Computed values

Compound; Space group; System; Theory; Remark; Total (electronic + ionic) dielectric constant; lab value
PbCs2Br4; #12; -; r2SCAN meta-GGA; -; 12.5; -
LuMgNO; #51; -; r2SCAN meta-GGA; -; 49.3; -
SrSF6; #5; fixed BaSF6 cell; DFT (PBEsol); -; 11.3; -
Li2KF3; #139; -; DFT (PBEsol); -; 9.4; -
Li9BiSb2; Immm; -; DFT (PBEsol); doubtful; 22.1; -
ordered Cd0.8Zn0.2S0.8Se0.2; #160; +3.6% (0001) biaxial strain; r2SCAN meta-GGA; -; 10.1; -
LaSnSbO6; P312; -; DFT (PBEsol); -; 14.6; -
Ag2B2SeTe3; C2; -; r2SCAN meta-GGA; -; 11.4; -
SrBaPCl; #160; -; DFT (PBEsol); doubtful; 15.1; -
BeZn3S2Se2; Cmm2; -; DFT (PBEsol); -; 9.2; -
BeSe2; #205; -; N12; doubtful; 23.3; -
Hf3SiO8; #121; -; DFT (PBEsol); -; 21.1; -
double perovskite YBa2SbO6; -; -; r2SCAN+D3(BJ); -; 20.9; static permittivity 25 (cubic)
Na3LiH4S4; P1; on the lattice of Na3LiH4Se4; r2SCAN meta-GGA; -; 5.3; -
BeCdGeO4; I-4; -; DFT (PBEsol); -; 8.5; -
ordered Mg0.6Zn0.4Te; #119; -; r2SCAN meta-GGA; -; 8.6; -
zinc-blende beryllium selenide; #216; at 5 GPa; r2SCAN meta-GGA; -; 7.2; -
VNIBr3; #2; -; r2SCAN+D3(BJ); doubtful: it relaxed to a cell whose proportions differ from the given one's by over 8%; 7.4; -
AlKS2; #166; -; DFT (PBEsol); -; 10.8; -
Al3GaYN5; #44; under biaxial strain of +1.5% in the (100) plane, other dimensions fixed; r2SCAN meta-GGA; -; 10.6; -
ordered Cs0.25K0.25Rb0.5LiTe; #107; -1.5% (001) biaxial strain; DFT (PBEsol); -; 8.5; -
beta-TaNO; -; +0.8% (010) biaxial strain; r2SCAN meta-GGA; -; 25.4; -
ordered Hf0.5Zr0.5GeO4; #8; at 10 GPa; r2SCAN meta-GGA; -; 11.2; -
Zn5Be3S5Se3; #156; -; DFT (PBEsol); -; 9.1; -
alpha-Ga2O3; R-3c; +3% uniaxial strain along [1-100]; r2SCAN meta-GGA; -; 15.0; Ga2O3 (alpha, corundum, R-3c): static permittivity 18.01 (film, along c, 300 K, infrared ellipsometry with LST relation)
Mg3SeS2; #63; -; DFT (PBEsol); -; 14.6; -
Ga3BP3Sb; #38; -; DFT (PBEsol); doubtful; 13.5; -
ordered K0.5Rb0.5LiTe; #99; -; r2SCAN+D4; -; 7.9; -
BiTaNa2O6; #146; -; r2SCAN meta-GGA; -; 50.6; -
Ca5As5P3; #8; -; DFT (PBEsol); doubtful; 18.9; -
MgLiBN2; #119; -; BLYP; -; 5.7; -
potassium cyanide; #59; +2.25% shear deformation between [001] and [100]; r2SCAN meta-GGA; -; 4.4; unstrained KCN (cubic, Fm-3m): static permittivity 6.2 (at 2 MHz)